Computed values

Crystal; Symmetry; Theory; Volume [Å³/atom]; experiment
LaSc2Ag2; P4/mbm, #127; r2SCAN; 24.0; -
Nb3Ir4Ga; P4/mmm, #123; r2SCAN; 15.3; -
MnSnSe4; C2/m, #12; r2SCAN+rVV10; 23.8; -
HfPdAg; Cmcm; r2SCAN; 17.6; -
NaTlGa2Te4; I422, #97; r2SCAN+rVV10; 29.4; -
MoO2Cl2·H2O; Pmn21, #31; r2SCAN+rVV10; 15.0; volume = 15.51 Å³/atom (diffraction)
Na4Cu2S3; I41/a; r2SCAN; 22.5; -
KAlBr6; P1, #1; r2SCAN+rVV10; 33.5; -
LuIrZn4; F-43m, #216; r2SCAN; 14.8; -
BaY(BO3)2; R-3, #148; r2SCAN; 14.4; -
BiAsO3; P21/m; r2SCAN+rVV10; 16.1; -
Ba2AlZrS5; Cmc21, #36; r2SCAN+rVV10; 24.8; -